Calculated properties

Crystal & Symmetry & System & experiment & Theory & Remark & Result \\
\hline
trigonal TaHf$_5$CN$_5$ & #156 & - & - & PBE & - & calculated bandgap 0.0 eV \\
cubic V$_4$CN$_3$ & #221 & - & - & TPSS & - & D(E) averaged from about 0.2 eV below to about 0.2 eV above E$_F$ 0.774 states/eV per atom; polycrystalline shear modulus in the Voigt-Reuss-Hill approximation 174.9 GPa; aggregate Young's modulus Y (VRH) 445.4 GPa; C11 629.4 GPa; C12 176.2 GPa; C44 146.9 GPa \\
orthorhombic BaF2 & Pnma & - & BaF2 (Fm-3m): band gap 10.59 eV & HSE06 & - & calculated bandgap 8.9 eV \\
NaCl-type lanthanum monosulphide & - & - & volume 25.08 Å³/atom (diffraction) & WC & - & volume 25 Å³/atom \\
hexagonal V$_2$Mn$_2$AlB$_3$ & #194 & - & - & PBE & - & maximum local spin moment 1.740 μB \\
rhombohedral Pb$_5$C$_4$Ge & #160 & - & - & rev-vdW-DF2 & - & mass per unit volume 8.978 g/cc; average distance from each atom to its closest neighbor 2.356 Å; cell length a 3.860 Å; length of lattice vector c 49.73 Å; mean distance between the Pb site and its first-shell neighbors 2.340 Å \\
hexagonal Sr$_3$PBi & #187 & - & - & PET-OMat-S (machine-learned potential) & - & polycrystalline shear modulus in the Voigt-Reuss-Hill approximation 5.58 GPa; aggregate Young's modulus Y (VRH) 15.56 GPa; C11 33.15 GPa; C12 30.49 GPa; C13 9.93 GPa; C33 53.60 GPa \\
In & Im-3m & - & In (I4/mmm): volume 25.49 Å³/atom (diffraction) & PET-OMat-S (machine-learned potential) & - & volume 28 Å³/atom \\
tetragonal SnSiGe$_2$ & #115 & - & - & PBEsol & doubtful: differences from other cells or methods may come from unequal k-meshes, smearings or other settings & bulk modulus K 64 GPa \\
monoclinic Zr$_2$TiN$_3$ & #12 & -2.4% [010] uniaxial strain & - & PET-MAD-S 1.6 (machine-learned potential) & - & volume 11 Å³/atom \\
rhombohedral Zn$_3$Al$_2$O$_6$ & #160 & - & - & PBE & doubtful: it includes the strain energy of another functional's geometry & E$_f$ -2.1 eV/atom \\
CoCuSn2 & P-6m2 & -3% uniaxial strain along [11-20] & - & PBEsol & - & D(E) averaged from about 0.2 eV below to about 0.2 eV above E$_F$ 0.766 states/eV per atom \\
LiPtF6 & R-3 & +0.75% biaxial strain in the (0001) plane & - & rSCAN & - & volume 12 Å³/atom \\
monoclinic Hf$_3$Si$_3$N$_8$ & #5 & pressure: 5 GPa & - & MACE-MPA-0+D3(BJ) (machine-learned potential) & - & volume 11 Å³/atom \\
trigonal MoWSb$_2$ & #164 & - & - & PBEsol & - & magnetic moment per atom 0.0 μB/atom \\
rhombohedral Ba$_4$PdO$_6$ & #167 & - & - & MACE-MPA-0 (machine-learned potential) & - & E$_f$ -2.2 eV/atom \\
orthorhombic BaCaTi$_2$O$_6$ & #38 & biaxially strained by -0.5% in the (001) plane & - & PBE & - & harmonic average of the effective mass of holes over crystal directions 1.309 m_0; E(ε) − E(0) 0.765 meV per atom; average in-plane stress (σ$_{xx}$ + σ$_{yy}$)/2 (tensile > 0) -1.654 GPa \\
NaLi2F3 & I4/mmm & -1% uniaxial strain along [001] & - & PBE & - & average Poisson strain 0.265 % \\
4H-carborundum & - & relaxed from P63mc polymorph 1 & - & LDA & doubtful: it includes the strain energy of another functional's geometry & energy relative to zinc blende -1.17 meV per atom \\
Mg2PdZn & P4/mmm & -3% uniaxial strain along [110] & - & PBEsol & without LO-TO splitting & top zone-centre optical mode 284 1/cm \\
rhombohedral GaAlAsSb & #160 & [1$\bar{1}$00]–[11$\bar{2}$0] shear strain: +3% & - & PBEsol & - & frequency of the lowest Γ-point optical mode (negative values denote imaginary frequencies) 51.37 1/cm \\
tetragonal Cd$_2$HgTe$_3$ & #119 & - & - & Stillinger-Weber (force field) & - & bulk modulus K 43 GPa \\
monoclinic AgMnHf$_2$F$_{11}$ & #12 & - & - & r2SCAN & - & maximum local spin moment 4.650 μB \\
tetragonal Ru$_2$Co$_3$Au$_3$ & #99 & +2% axial strain along [100] at fixed cross-section & - & PBEsol & - & average distance from each atom to its closest neighbor 2.563 Å; minimum first-shell distance around Co 2.457 Å; maximum first-shell Co–neighbour separation r$_{max}$ 2.807 Å \\
orthorhombic chromium(III) vanadate & #31 & - & CrVO4 (CrVO4 type, Cmcm): ordered moment 2.1 μB (for Cr, neutron diffraction) & r2SCAN & - & D(E) averaged from about 0.4 eV below to about 0.4 eV above E$_F$ 0.412 states/eV per atom; spin polarization ratio near the Fermi energy 99.91 %; maximum local spin moment 1.895 μB \\
tetragonal Li$_2$CoCuO$_4$ & #119 & - & - & PET-OMat-S (machine-learned potential) & - & volume 9 Å³/atom \\
L12 Ni$_3$Ge & - & - & - & PBEsol & doubtful & D(E) averaged from about 0.2 eV below to about 0.2 eV above E$_F$ 0.474 states/eV per atom \\
Ga4PbSi & R3m & - & - & PBEsol & - & volume 21 Å³/atom \\
B4AlNAs4 & R3m & - & - & PBEsol & - & bulk modulus K 144 GPa \\
rhombohedral NaAgClBr & #160 & biaxially strained by -1.5% in the (0001) plane & - & MS2 & - & calculated bandgap 2.7 eV \\
tetragonal NaLaZr$_2$O$_6$ & #123 & - & - & HSE06@PBE & - & calculated direct band gap 5.247 eV \\
GeSi2 & P3m1 & - & - & PBE & - & mass per unit volume 3.309 g/cc; average distance from each atom to its closest neighbor 2.397 Å; cell length a 3.935 Å; length of lattice vector c 9.638 Å; mean distance d$_{avg}$ of the 4 nearest atoms from the Ge site 2.420 Å \\